DFT results

[PBEsol] Cd1 Na2 S4 Si1 (space group I4̄2m): static εr = 7.1
[PBEsol] BaAlGeH (space group P3m1), +0.5% uniaxial strain along [0001] (remark: doubtful): static εr = 20.3
[PBEsol] K2 O4 U1 (space group I4/mmm), +3% biaxial strain in the (100) plane, other dimensions held: static εr = 15.5
[PBEsol] KTlO (space group C2/m), -1.2% uniaxial strain along [010]: static εr = 10.2
[PBEsol] Al1 In1 O3 (space group R3c), -1.5% biaxial strain in the (0001) plane: static εr = 12.8
[r2SCAN+D3(BJ)] Al1 In7 P8 (space group Amm2): static εr = 12.0
[r2SCAN] F6 Li2 Si1 (space group P321), on the lattice of Li2GeF6: static εr = 8.0
[PBEsol] CaCdC2O6 (space group R-3): static εr = 9.5
[PBEsol] In1 Na1 S2 (space group R3̄m): static εr = 14.6
[PBEsol] GaSeTe (space group P1) (remark: doubtful): static εr = 32.3
[PBEsol] Au2 Mo2 O7 (space group P1̄) (remark: doubtful): static εr = 11.3
[r2SCAN] CsScH2P2O8 (space group P21/c): static εr = 7.7
[PBEsol] InAlP2 (space group P3m1): static εr = 11.9
[r2SCAN] Ca1 F1 S1 (space group C2/m): static εr = 9.3
[r2SCAN] 21H-SiC (space group P3m1), +1.5% biaxial strain in the (0001) plane: static εr = 10.1; vs experiment: unstrained SiC (phase not stated): static permittivity 10.03
[r2SCAN] Lu1 O3 Sb1 (space group R3m): static εr = 8.3
[PBEsol] Al3 Ga2 In1 N6 (space group P3m1), -2.25% biaxial strain in the (0001) plane, other dimensions held (remark: doubtful): static εr = 9.6
[r2SCAN] Li4UO5 (space group I4/m), +2.25% biaxial strain in the (001) plane: static εr = 17.3
[PBEsol] Al1 Bi1 H1 Rb1 (space group P3m1) (remark: doubtful): static εr = 14.5
[PBEsol] La6 O12 U1 (space group R3̄), +1.5% biaxial strain in the (0001) plane, other dimensions held: static εr = 19.8
[PBEsol] InGaMgO4 (space group R3m): static εr = 9.9
[PBEsol] rock-salt LiBr (space group Fm-3m): static εr = 12.4; vs experiment: static permittivity 13.25 (tabulated)
[PBEsol] Ge1 N8 Si2 Sn3 (space group Cm), at 2.5 GPa (remark: doubtful): static εr = 19.5
[PBEsol] Tl2SiS3 (space group C2/m): static εr = 22.3